Simulation summary

Task: estimate the TASK result for YInS2 (space group R3m).
Answer: theoretical smallest direct gap 2.899 eV

Q: What does DFT (r2SCAN) give for Hf2 N2 Se1 (space group P63/mmc) ((0001) biaxial strain, ε = +1.5%)?
A: The mean atomic volume is 15.2 Å³/atom.

Q: What does hybrid DFT (HSE06) give for Cu2 S2 Se2 Sn1 Zn1 (space group P-421m) (2:2 superlattice)?
A: The theoretical band gap is 0.83 eV.

Task: estimate the PET-OMat-S (machine-learned potential) result for Cs1 Ga1 H1 Sb1 (space group P3m1).
Answer: formation energy per atom -0.32 eV per atom

Q: What does WC give for Ba2ZnO3 (space group Immm)?
A: The mean atomic volume is 17.3 Å³/atom.
Measurements on Ba2ZnO3 (C2/c) find a volume of 17.36 Å³/atom (diffraction).

Q: What does HISS give for Ni1 Si1 Sr1 (space group P4/nmm)?
A: The theoretical band gap is 0.00 eV.

Q: What does DFT (r2SCAN) give for Al1 Ba1 In3 (space group I4mm)?
A: The electron-phonon resistivity at 300 K is 21.2 μΩ-cm.

Q: What does PBEsol on HSE06 bands + SOC give for In1 N4 Sc3 (space group Pm-3m) (-2% [111] uniaxial strain)?
A: The 300 K electron mobility averaged over x, y and z is 352.0 cm²/Vs, the electron mobility along the stress direction at room temperature is 357.4 cm²/Vs, the mean electron mobility transverse to the applied stress at room temperature is 349.2 cm²/Vs, the p-type carrier mobility at room temperature (orientational average) is 228.4 cm²/Vs, the 300 K mobility of holes in the loading direction is 221.3 cm²/Vs and the μp (⊥ stress, avg., 300 K) is 232.0 cm²/Vs.

Q: What does optB86b-vdW give for Co2 Ta3 W1 (space group Fmm2)?
A: The formation energy per atom is -0.20 eV per atom.

Task: estimate the hybrid DFT (HSE06) result for As1 Au1 K1 Na1 (space group Ama2) (remark: without LO-TO splitting).
Answer: highest phonon wavenumber at q = 0 (without LO–TO splitting) 220 cm-1

Q: What does optB88-vdW give for Y4N2S2Se (space group C2/m) (remark: doubtful: it includes the strain energy of another functional's geometry)?
A: The formation energy per atom is -2.13 eV per atom.

Q: What does DFT (r2SCAN) give for Ag1 Ba1 Sb1 Sn1 (space group Cmcm) (lattice parameters set to BaCuSnSb values)?
A: The average nearest-neighbor distance is 2.915 Å and the mean distance d_avg of the 5 nearest atoms from the Ag site is 2.750 Å.